Computed values

gas-phase reaction Co(CO)2(NO)(py) → Co(CO)(NO)(py) + CO, py: pyridine
functional: ωB97M-V//PBE0-D3(BJ)
remark: this method missed its lab check; the functionals disagree widely; spin-contaminated
reaction enthalpy for bond cleavage at 298 K: 99.3 kJ mol⁻¹
Gibbs energy change on reaction at 298 K and 1 bar: 52 kJ mol⁻¹
Gibbs energy change on reaction at 500 K and 1 bar: 19 kJ mol⁻¹
Gibbs energy change on reaction at 700 K and 1 bar: -14 kJ mol⁻¹

bare TiN(100), MoOCl4 adsorbed on a full inhibitor layer of butylphosphonic acid (bound by BuPO3H2 → PC4H10O3* + ½ H2; 5.6 per nm²), 1.78 nm² cell
functional: transition-state theory on r2SCAN+rVV10
remark: not checked against measurements; each molecule is taken to wait as the bound ion; the adsorbed precursor is ionized, so this holds only at about one per cell; with estimated vibrations
Arrhenius desorption activation energy of the intact molecule at 400 °C: 1.35 eV
lg(A/s⁻¹) for desorption of the undissociated molecule, T = 400 °C: 16.6
log10 of the rate constant for non-dissociative desorption in s⁻¹ at 250 °C: 3.6
log10 of the rate constant for non-dissociative desorption in s⁻¹ at 400 °C: 6.5
log10 of the rate constant for non-dissociative desorption in s⁻¹ at 550 °C: 8.3

α-quartz SiO2(0001) surface with 9.7 geminal OH groups per nm², etch step (*O)2SiF2 + H2S(g) → (*O)SiF2(SH) + *OH (H2S breaking the Si-O back bond), cell area 1.44 nm²
functional: HSE06-D3(BJ)//r2SCAN+rVV10 with a ωB97M-V cluster correction
remark: not checked against measurements
adsorption energy of the pre-reaction complex (negative if exothermic): -0.51 eV
ΔE (separated reactants → product): 0.43 eV

commensurately strained Al0.25Ga0.75N on (0001) GaN, N atom (bonded to 4 Ga at 1.95 Å; 1.0 Å into the Al0.25Ga0.75N from the interface at the Ga face (0001) of GaN) in a stack
functional: PBEsol ΔSCF on HSE06 geometries
remark: atoms' shifts narrowly missed their lab check; one small model of the interface; the alloy is an ordered stand-in; includes this model's interface dipole
N 1s core-electron binding energy shift (ΔCEBE), with the GaN interior average set to zero: 0.02 eV
initial-state N 1s binding-energy shift with respect to the average line position in the GaN interior: 0.01 eV
electronic relaxation contribution to the N 1s BE shift from the average over interior nitrogen atoms of the GaN: 0.01 eV

Y-doped monoclinic Hf0.5Zr0.5O2 (P21/c) with Y on 12.5% of cation sites and charge-compensating vacancies on 3.12% of O sites, polar-phase (001) in-plane lattice, ε∥ = 0%, this phase in its lowest-energy epitaxial orientation, single quasirandom Hf14Zr14Y4O62 supercell
functional: r2SCAN meta-GGA
remark: not checked against measurements
minimum pseudocubic lattice parameter: 5.090 Å
intermediate pseudo-cubic cell parameter: 5.273 Å
longest edge of the pseudocubic cell: 5.334 Å

oxygen vacancy (V_O) close to the interface between amorphous Al2O3 and amorphous InGaZnO4, interface 1, depth 5.1 Å into a-InGaZnO4, CN(Ga) = 2, CN(Zn) = 2
functional: TASK
remark: one site in one model; a metastable level in HSE06; the glass itself may hold the carrier; the same calculation in HSE06 missed its lab check
+1/0 trap level above the valence band edge of amorphous InGaZnO4: 1.68 eV

CoIn3 (space group P4_2/mnm, tetragonal)
functional: r2SCAN meta-GGA
unit-cell parameter a: 6.808 Å
unit cell dimension c: 7.074 Å
expt.: a = 6.828, c = 7.091 Å (single crystal, single-crystal XRD)

non-crystalline InGaZnO4 formed by cooling at 3 kelvin per picosecond, O atom (bonded to 2 Ga and 1 Zn; 3.70 Å from the defect) at interstitial H (charge -1; as a hydroxyl; nearest metals Ga at 2.2 Å, In at 2.5 Å, Zn at 2.6 Å, Ga at 2.7 Å and Ga at 2.8 Å)
functional: r2SCAN meta-GGA
remark: not checked against measurements; a learned potential made the glass; it may ionize in a larger cell; metals trap two of the electrons, and in HSE06 such forms are almost never as stable as charge +1; includes a lasting rearrangement of the glass; without the cell's charged background, about 0.2 eV higher per unit of positive charge; with the core hole its sign may differ
initial-state O 1s core-level binding energy shift relative to the O average in the defect-free film: 0.07 eV
O 1s binding energy shift without final-state effects, relative to the same atom in the absence of the defect: 0.04 eV